DFT results

Task: estimate the r2SCAN+rVV10 result for Hf3NbC2N2 [P-6m2].
Answer: E_form -1.33 eV/atom

Task: estimate the BEEF-vdW result for LuWO4 [P2/c] (+1.6% biaxial strain in the (010) plane).
Answer: density of states within about 0.4 eV of the Fermi energy 0.502 states/eV per atom, strain energy Es 4.640 meV/atom and mean in-plane normal stress in the tension-positive convention 3.993 GPa

Q: What does rev-vdW-DF2 give for K5ClI4 [Immm]?
A: The E_form is -1.82 eV/atom.

Task: estimate the HSE06+D3(BJ) result for 3R-indium monoselenide.
Answer: cell volume per atom 28.1 Å3/atom

Task: estimate the DFT-PBEsol result for Ba2NiCuAs2 [P-6m2].
Answer: density of states within about 0.2 eV of the Fermi energy 0.529 states/eV per atom, G_VRH 33.33 GPa, Young's modulus (Voigt–Reuss–Hill average) 85.24 GPa, elastic stiffness constant C11 114.9 GPa, elastic stiffness constant C12 52.53 GPa and elastic stiffness constant C13 36.49 GPa

Measurements on MnGeO3 (orthopyroxene (enstatite type), Pbca) find an ordered moment of 4.04 μB (for Mn, 4.2 K, second Mn sublattice, neutron diffraction).
Q: What does DFT-r2SCAN give for MnGeO3 [Pmma] (remark: not the ground state)?
A: The density of states within about 0.2 eV of the Fermi energy is 0.086 states/eV per atom, the spin polarization near EF is 81.51 % and the largest single-site spin moment (m_max) is 4.248 μB.

Q: What does DFT-HSE06 give for HfTiSi [P-62m] (remark: doubtful: it includes the strain energy of another functional's geometry)?
A: The E_form is -0.83 eV/atom.

Task: estimate the DFT (LDA) result for TiNiSi4 [P4/mmm] (+1.6% biaxial strain in the (100) plane).
Answer: density of states within about 0.2 eV of the Fermi energy 0.366 states/eV per atom

Task: estimate the DFT (LDA) result for Y2Zn2Te [P-6m2].
Answer: density of states within about 0.2 eV of the Fermi energy 0.591 states/eV per atom

Q: What does DFT-PBEsol give for YZnPO [R-3m]?
A: The E_form is -1.93 eV/atom.

Task: estimate the DFT-r2SCAN result for Sr2K2NiO2Se2 [I4/mmm] (remark: doubtful; without LO-TO splitting).
Answer: top zone-centre optical mode 377 cm^-1

Task: estimate the AM05 result for Cu2ZnBr4 [P-42m] (at 3 GPa).
Answer: lowest optical-branch frequency at the BZ center (negative for an imaginary mode) 43.26 cm^-1

Task: estimate the PET-OMAD-S (machine-learned potential) result for AgGa2Ge [P4/mmm].
Answer: E_form 0.10 eV/atom

Q: What does AM05 give for Ni2GaGe [P63/mmc] (remark: doubtful: it includes the strain energy of another functional's geometry)?
A: The E_form is -0.29 eV/atom.

Task: estimate the DFT-r2SCAN result for MgB2GeN4 [I-42m] (+2.4% uniaxial strain along [100]).
Answer: lowest optical-branch frequency at the BZ center (negative for an imaginary mode) 320.3 cm^-1, ε∞ (isotropic average) 5.028 and polarization-averaged long-wavelength refractive index 2.242

Q: What does PET-OMAD-S (machine-learned potential) give for TaNb3PN3 [Cm]?
A: The E_form is -1.08 eV/atom.

Q: What does DFT-r2SCAN give for Ga2AlAs3 [I-4m2] (+2% biaxial strain in the (001) plane)?
A: The strain energy Es is 6.543 meV/atom and the mean in-plane normal stress in the tension-positive convention is 2.299 GPa.

Task: estimate the DFT-PBEsol result for Hf4WCr [P4/mmm].
Answer: compression modulus 131 GPa

Task: estimate the DFT (LDA) result for PdIn [Pm-3m].
Answer: cell volume per atom 16.6 Å3/atom

In the lab, unstrained FeSi2 (P4/mmm) shows a volume of 12.88 Å³/atom (diffraction).
Q: What does LAK give for FeSi2 [P4/mmm] (-2% uniaxial strain along [001])?
A: The cell volume per atom is 12.2 Å3/atom.

Q: What does DFT-HSE06 give for Sc2C3N6 [C2/m]?
A: The theoretical energy gap is 2.91 eV.

Task: estimate the DFT-r2SCAN result for Mg3BeP2N6 [P1].
Answer: mass density 3.158 g/cm³, mean nearest-neighbor separation 1.737 Å, cell length a 4.707 Å, unit-cell parameter b 5.398 Å, c lattice constant 5.429 Å and mean interatomic distance between magnesium and its 4 nearest neighbouring atoms 2.080 Å

Task: estimate the DFT-r2SCAN result for Ti2PtN [R-3m] (on the lattice of Ti2RhN).
Answer: lowest optical-branch frequency at the BZ center (negative for an imaginary mode) 110.8 cm^-1, phonon contribution to the basal-plane electrical resistivity at 300 K 15.95 uOhm cm, c-axis resistivity due to electron-phonon scattering at 300 K 74.05 uOhm cm, λe-ph 0.408 and electron mean free path (EMFP) at 300 K 6.052 nm

Task: estimate the DFT-PBEsol result for CN [Pnnm] (-1% uniaxial strain along [010]).
Answer: strain energy Es 0.899 meV/atom and uniaxial normal stress (compression negative) -4.765 GPa

Task: estimate the DFT-HSE06 result for NiCoO2 [R-3m] (+3.6% biaxial strain in the (0001) plane).
Answer: cell volume per atom 10.0 Å3/atom

Q: What does DFT-r2SCAN give for Ga3NAs2 [I-4m2] (+1.5% biaxial strain in the (001) plane, other dimensions held)?
A: The theoretical energy gap is 0.00 eV.

Task: estimate the vdW-DF-cx result for antiferroelectric potassium cyanide.
Answer: cell volume per atom 22.6 Å3/atom

Task: estimate the CHGNet 0.3.0 (machine-learned potential) result for CrO (chromium(II) oxide) [P42/mmc] (remark: not the ground state).
Answer: lowest optical-branch frequency at the BZ center (negative for an imaginary mode) 147.3 cm^-1

Q: What does DFT-HSE06 give for Au2Ga [P63/mmc]?
A: The lowest optical-branch frequency at the BZ center (negative for an imaginary mode) is 56.12 cm^-1.

Task: estimate the DFT-r2SCAN result for Y2O2S (yttrium oxysulfide) [C2/c].
Answer: cell volume per atom 17.0 Å3/atom

Q: What does DFT-HSE06 give for Ba2AgCuBi2 [P-6m2] (remark: without LO-TO splitting)?
A: The top zone-centre optical mode is 139 cm^-1.

Q: What does DFT-PBEsol give for SnHfF6 [Fm-3m]?
A: The direction-averaged hole mass mh (harmonic mean) is 0.681 mₑ, the G_VRH is 15.86 GPa, the Young's modulus (Voigt–Reuss–Hill average) is 43.49 GPa, the elastic stiffness constant C11 is 130.9 GPa and the elastic stiffness constant C12 is 19.19 GPa.